First-principles data

Calculations on B2 Cs1 O6 Ta1 (Pmn21) with DD-r2SCANH with spin-orbit coupling yield a calculated electronic band gap of 6.59 eV. With DFT-HSE06, we obtain for ordered Sc0.5Al0.5N (P63mc) a calculated electronic band gap of 4.19 eV. With evGW0, we obtain for rock-salt BaO (Fm-3m) a calculated electronic band gap of 4.06 eV. When BaO (Fm-3m) is measured, the band gap is 4.2 eV (single crystal). Calculations on Br6 Tl2 Zr1 (P4/mnc) with DFT-HSE06 yield a calculated electronic band gap of 3.55 eV. With DFT-HSE06, we obtain for Rb2Na4O3 (P-3m1) a calculated electronic band gap of 2.40 eV. With HSEsol, we obtain for cubic Rb2AgSbCl6 a calculated electronic band gap of 2.01 eV. With DFT-HSE06, we obtain for B2 Mg1 O6 Ti1 (R-3) a calculated electronic band gap of 4.69 eV. Calculations on Ba1 P2 Zn2 (I4/mmm) with DFT-HSE06 yield a calculated electronic band gap of 0.54 eV. With DFT-r2SCAN, we obtain for rubidium ferrite (P63/mmc) a calculated electronic band gap of 2.67 eV. With DFT-r2SCAN, we obtain for Ga1 Pt2 Sc1 (Fm-3m) (spin-unpolarized) a calculated electronic band gap of 0.00 eV. With DFT-HSE06, we obtain for O6 Sb1 Sr1 Ta1 (P-6c2) a calculated electronic band gap of 4.64 eV. Calculations on half-Heusler MgCuBi with DFT-HSE06 yield a calculated electronic band gap of 0.00 eV. Calculations on CaIn2P2 (P63/mmc) with DD-RSH-CAM with spin-orbit coupling yield a calculated electronic band gap of 1.26 eV. With r2SCANh, we obtain for N2 O3 Ti3 (Cmcm) a calculated electronic band gap of 2.59 eV. With GW (G0W0@r2SCAN), we obtain for Ge1 O6 Si2 (C2/c) a calculated electronic band gap of 8.59 eV. With DFT-HSE06, we obtain for lithium tungstate (C2/c) a calculated electronic band gap of 6.60 eV. As measured, Li2WO4 (R-3) has an optical gap of 3.5 eV (indirect allowed Tauc fit, UV-Vis Kubelka-Munk Tauc plot). With r2SCANh, we obtain for As3 Cl2 K1 O4 (P1) a calculated electronic band gap of 4.68 eV. With DFT-HSE06, we obtain for Tl(PF6)Ar2 (P4/mbm) a calculated electronic band gap of 7.23 eV. With HSEsol, we obtain for K1 P1 Sn1 (P63mc) a calculated electronic band gap of 1.44 eV. Calculations on F7 K1 W1 (Fmm2) with DFT-HSE06 yield a calculated electronic band gap of 5.42 eV. With DFT-r2SCAN, we obtain for mercury telluride (Pnma) a calculated electronic band gap of 0.85 eV. When HgTe (F-43m) is measured, the band gap is 0 eV (a semimetal, at an unstated temperature). With DFT-HSE06, we obtain for Cl2 Cs2 I2 Sn1 (I4/mmm) a calculated electronic band gap of 2.14 eV. Experiment gives Cl2 Cs2 I2 Sn1 (I4/mmm) a band gap of 2.62 eV. Calculations on Ca2 Ir2 Mg1 (C2/c) with DFT-r2SCAN yield a calculated electronic band gap of 0.00 eV. Calculations on K1 S2 Tl1 (I-4m2) with HSEsol yield a calculated electronic band gap of 1.73 eV.